Simulation summary

HSE06 predicts that Tl substituting for Sn in Cs2SrSn2S4 [C2/m] (1 in 6) has a theoretical widest gap in the density of states around E$_{F}$ of 1.403 eV and a theoretical highest occupied to lowest unoccupied eigenvalue gap of 0.000 eV.

HSE06 gives KRbReBr6 [F-43m] (remark: not the ground state) a net spin moment of 0.33 μ_B/atom.

MACE-MPA-0 (machine-learned potential) gives Zn substituting for Pt in Y2Pt [Pnma] (1 in 8) a substitution energy E$_{sub}$ of 2.15 eV.

PBEsol gives neutral He in an interstitial position in RbAgInCl$_{6}$ [C2, monoclinic] (27-atom cell) a maximum atomic displacement in the host lattice of 0.048 Å.

r²SCAN+D3(BJ) predicts that a 2D sheet of ordered W$_{0.4}$Mo$_{0.6}$S$_{2}$ [Cm, monoclinic] (2 layers) has an energy of cleavage of 0.48 J/m2.

r2SCAN predicts that Co$_{3}$Cu$_{4}$ [R3m, rhombohedral] has a heat of formation of 0.07 eV atom⁻¹.

LDA predicts that MoNi7 [P-6m2] has a density of electronic states g(E) within roughly 0.4 eV on either side of the Fermi level of 1.423 states/eV per atom.

PBEsol predicts that a slab model of the (100) surface of TlHBr$_{2}$ (about 7 Å thick (on the ordered crystal's own axes)) has a VBM depth below vacuum of 6.07 eV.

PET-MAD-S 1.6+D3(BJ) (machine-learned potential) gives Bi2Te2S [C2/m] a V/N of 31.3 Å3/atom. Measurements on Bi2Te2S (R-3m) find a volume of 32.48 Å³/atom (diffraction).

ωB97X predicts that Sr$_{2}$TeBr$_{2}$ [R$\bar{3}$m, rhombohedral] has a theoretical widest gap in the density of states around E$_{F}$ of 7.511 eV and a theoretical highest occupied to lowest unoccupied eigenvalue gap of 7.511 eV.

HSE06+D3(BJ) gives WSSe [P-6m2] a theoretical widest gap in the density of states around E$_{F}$ of 1.154 eV and a theoretical highest occupied to lowest unoccupied eigenvalue gap of 1.154 eV. Measurements on WSSe (P3m1) find an optical gap of 1.89 eV (film, 1 layer, 4 K, reflectance contrast and photoluminescence).

GFN1-xTB (tight binding) gives AlGe9Si2 [P1] (close pair) a theoretical highest occupied to lowest unoccupied eigenvalue gap of 0.000 eV.

rVV10 predicts that an Ag substitutional on Se (site 1 of 2) in ε-InSe (1 in 16) (remark: doubtful: the moment doesn't fit the electron count, so bands are partly filled on this k-mesh) has a total spin magnetic moment of the cell of 0.803 μB and a highest spin moment of any atom of 0.060 μB.

HSE06 gives the (11-20) surface of Nb4InC2Se [P-6m2] (4.8 Å film) (remark: doubtful: it includes the strain energy of another functional's geometry) a surface energy per unit area of 1.99 J/m2.

SOGGA11 gives TaCo2Al [Fm-3m] a density of electronic states g(E) within roughly 0.4 eV on either side of the Fermi level of 0.639 states/eV per atom, a spin polarization near the Fermi level of -4.64 % and a highest spin moment of any atom of 0.902 μB. In the lab, it shows an ordered moment of 0.75 μB (for Co).

r2SCAN predicts that a (11-20) film of Sc4InAl (about 7 Å thick, with Cd for the outermost Al) has a work function φ of 3.89 eV.